First-principles data

[LDA] GeSnO₂ [No. 99]: theoretical minimum direct band gap = 1.590 eV
[RPBE] MnTiO₂Br₂, 2D sheet (remark: doubtful): work function = 5.50 eV
[revPBE+D3] ice VIII (H2O) [I41/amd], +0.5% biaxial strain in the (001) plane: strain energy = 0.069 meV/atom, ⟨σ∥⟩ (tension positive) = 0.379 GPa
[PBEsol+D3(BJ)] Al4PAs3 [Pmm2], +1% biaxial strain in the (001) plane (remark: doubtful): electron band mass = 0.32 mₑ
[MACE-MPA-0 (machine-learned potential)] YSc₂Al₂N₅ [No. 160]: elastic stiffness coefficient c44 = 122.5 GPa, VRH Poisson's ratio = 0.245, vL (polycrystal) = 8.833 km/s, shear sound speed (polycrystalline) = 5.130 km/s, θD^el = 763.9 K
[PET-MAD-S 1.6 (machine-learned potential)] K₂Ge₂PSb [No. 156]: bulk modulus = 33 GPa
[PBEsol] BaSrHfZrO₆ [No. 47]: a-axis lattice constant = 4.142 angstrom, unit-cell parameter b = 5.860 angstrom, c = 5.862 angstrom, density = 6.894 g cm⁻³, average nearest-neighbor distance ⟨dNN⟩ = 2.239 angstrom
[PBEsol] Pb₇S₅Te₂ [No. 12]: bulk modulus = 53 GPa
[PBE] VSiC₂ [No. 156]: elastic stiffness coefficient c33 = 364.9 GPa, elastic stiffness coefficient c44 = 64.32 GPa, VRH Poisson's ratio = 0.301, vL (polycrystal) = 9.245 km/s, shear sound speed (polycrystalline) = 4.935 km/s, θD^el = 737.3 K
[LDA (VWN)] BiSi₃ [No. 229], (001) biaxial strain, ε = -1% (remark: doubtful): average electron speed at the Fermi level = 8.901 10⁵ m/s
[PBE] NaGe₂N₃ [No. 36], -0.75% uniaxial strain parallel to [010]: a-axis lattice constant = 9.985 angstrom, unit-cell parameter b = 5.806 angstrom, c = 5.197 angstrom, density = 4.636 g cm⁻³, average nearest-neighbor distance ⟨dNN⟩ = 1.930 angstrom, minimum distance from Ge to its nearest neighbors = 1.815 angstrom; vs expt.: NaGe2N3 (Cmc21): a = 9.866, b = 5.783, c = 5.122 Å (powder, time-of-flight neutron diffraction, on the paper's own axes)
[HSE06@PBE] Hf3ZrO8 [Amm2]: theoretical bandgap = 6.34 eV
[LDA] TaSi₄C₅ [No. 156], (0001) biaxial strain, ε = +1.5%: electronic density of states near the Fermi level (within about 0.2 eV) = 0.268 states/eV per atom
[WC] InBeP [No. 129], constrained to the LiBeP lattice: electronic density of states near the Fermi level (within about 0.2 eV) = 0.433 states/eV per atom
[SCAN] VNbO₄ [No. 115]: formation enthalpy = -2.79 eV/atom
[WC] CoNi₃B₂ [No. 42] (remark: doubtful: it includes the strain energy of another functional's geometry): formation enthalpy = -0.30 eV/atom